Computed values

With GFN1-xTB (tight binding), we obtain for SiGe [P1] (at 10 GPa) a calculated band gap of 0.00 eV. When Si0.5Ge0.5 (alloy, amorphous) is measured, the optical gap is 1.45 eV (film, hydrogenated a-Si,Ge:H, about 50 at.% Ge, glow discharge, Tauc plot). Calculations on Sc2GaAlO6 [#146] with SevenNet-l3i5 (machine-learned potential) yield a formation energy of -2.91 eV/atom. With SevenNet-0 (machine-learned potential), we obtain for NaAg4Sn2 [#166] a formation energy of -0.09 eV/atom. Calculations on PbSe [P63/mmc] with rev-vdW-DF2 yield an energy relative to the rocksalt structure of 148.6 meV/atom. With LDA, we obtain for NaZn2Al2 [#139] (+2.4% shear strain between [001] and [110]) a mean distance to the nearest neighbour of 2.656 Å, a shortest distance from Na to its first shell of neighbours of 3.025 Å and a longest distance from Na to its first shell of neighbours of 3.077 Å. Calculations on Nb6AlSiC4 [#187] with MACE-MPA-0 (machine-learned potential) yield a formation energy of -0.57 eV/atom. With GGA-PBE, we obtain for Al5InN6 [P31m] (+1.5% biaxial strain in the (0001) plane) a strain normal to the (0001) plane of -0.850 %. Calculations on a sheet of SbI3 (+0.8% biaxial strain in its plane) with r²SCAN yield an ionization potential of 6.42 eV. Calculations on Pt6AgIn [P4/mmm] (-2% biaxial strain in the (110) plane) with r²SCAN yield a density of states within about 0.2 eV of the Fermi level of 0.818 states/eV per atom, an energy relative to the unstrained cell of 9.483 meV/atom and a mean in-plane stress, positive in tension of -4.619 GPa. Calculations on In [#12] with PET-MAD-S 1.6 (machine-learned potential) (remark: doubtful: it relaxed to a cell whose proportions differ from the given one's by over 8%) yield a highest zone-centre vibration of the computed cell of 116.9 cm⁻¹. With GGA-PBE, we obtain for GeSiN2O [P21] (-2% biaxial strain in the (100) plane) an energy relative to the unstrained cell of 7.769 meV/atom and a mean in-plane stress, positive in tension of -4.527 GPa. With CHGNet 0.3.0 (machine-learned potential), we obtain for wurtzite BAs [#186] (+2% biaxial strain in the (0001) plane) a volume of 14.4 Å³/atom. In experiments on unstrained BAs (F-43m), the volume is 13.63 Å³/atom (diffraction).